- Ge2SeS in #26, sheet, 2 layers thick: HSE06@PBE computed band gap 1.68 eV [expt.: bulk Ge2SeS (alloy, Pnma): band gap 1.28 eV (optical absorption)]
- VO2(B) in C2/m, (001) surface, 6.2 Å film: revPBE computed band gap 0.00 eV [expt.: VO2 (C2/m): band gap 0.6 eV (give or take 0.1, in a phase that strain holds, at an unstated temperature, by infrared spectroscopy and ellipsometry, on a twinned crystal)]
- rock-salt RbCl in Fm-3m, (001) surface, 16.3 Å film: LDA computed band gap 4.53 eV [expt.: bulk RbCl (Fm-3m): band gap 8.5 eV]
- Ga2Te3 in R-3m, (11-20) surface, 6.1 Å film: RPBE computed band gap 0.00 eV [expt.: bulk Ga2Te3 (F-43m): band gap 1.08 eV (optical absorption edge)]
- SnGe (tin germanide) in #186, (10-10) slab, 3.7 Å slab, dangling bonds saturated with H: PBE computed band gap 1.40 eV
- wurtzite lithium chloride, (10-10) slab, 6.8 Å thick film: PBE+D3(BJ) computed band gap 5.91 eV [expt.: bulk LiCl (Fm-3m): band gap 9.5 eV (approximate, exciton absorption not clearly separated, optical absorption)]
- K4MnZnTe4 (potassium manganese zinc telluride) in #23: HSE06 computed band gap 2.69 eV
- zinc blende ZnO, (110) slab, 6.5 Å thick film: HSE06@PBE computed band gap 2.95 eV [expt.: bulk ZnO (zinc blende, F-43m): band gap 3.27 eV]
- cubic barium dichloride in #225, (110) slab, 7.7 Å thick film: PBEsol+D3(BJ) computed band gap 5.24 eV
- elemental silver, (0001) film, around 7 angstroms thick, outermost silver swapped out for palladium: r2SCAN+SOC computed band gap 0.00 eV
- RbKLa2Te4 (rubidium potassium lanthanum telluride) in #12, (010) slab, 7.1 Å thick film: vdW-DF-cx computed band gap 1.14 eV
- MgPbSSe in #160: HSE06@PBE computed band gap 1.30 eV
- Bi2Te3 in R-3m, sheet, 2 layers: LDA computed band gap 0.51 eV [expt.: Bi2Te3 (rhombohedral tetradymite, R-3m): band gap 0.14 eV (film, 10 layers, 300 K, ARPES)]
- elemental silicon-III, (001) slab, 13.3 Å slab, dangling bonds saturated with H: HSE06 computed band gap 0.53 eV [expt.: bulk Si (Ia-3): band gap 0.03 eV (far-infrared transmission)]
- In2SeS in R3m, sheet, 3 layers: PBE+D3(BJ) computed band gap 0.89 eV
- antimony(III) selenide in #62, sheet, 2 layers thick: HSE03 computed band gap 1.06 eV [expt.: bulk Sb2Se3 (Pnma): band gap 1.15 eV]
- Sr2CdSi2O7 in P-421m: HSE06@PBE computed band gap 5.12 eV
- HfTi2GeO8 in C222: HSE06 computed band gap 4.04 eV
- hawleyite (cadmium(II) sulfide), (110) slab, 8.3 Å thick film: WC computed band gap 1.85 eV [expt.: bulk CdS (sphalerite, F-43m): band gap 2.42 eV (298 K)]
- silicon dioxide in #180: WC computed band gap 5.76 eV [expt.: SiO2 (phase not stated): band gap 9.0 eV (indirect)]
- Sb2SeTe2 in #160, sheet, 2 layers thick: HSEsol computed band gap 0.55 eV [expt.: bulk Sb2SeTe2 (R-3m): band gap 0.34 eV (296 K, optical transmission)]
- Pt4Se5S3, sheet: GFN1-xTB (tight binding) computed band gap 1.08 eV
- Ge2AsP, sheet: HSEsol computed band gap 2.12 eV
- RhTe2 in C2/m: r2SCAN+rVV10 computed band gap 0.00 eV [expt.: RhTe2 (phase not stated): band gap 0 eV (a metal, no gap)]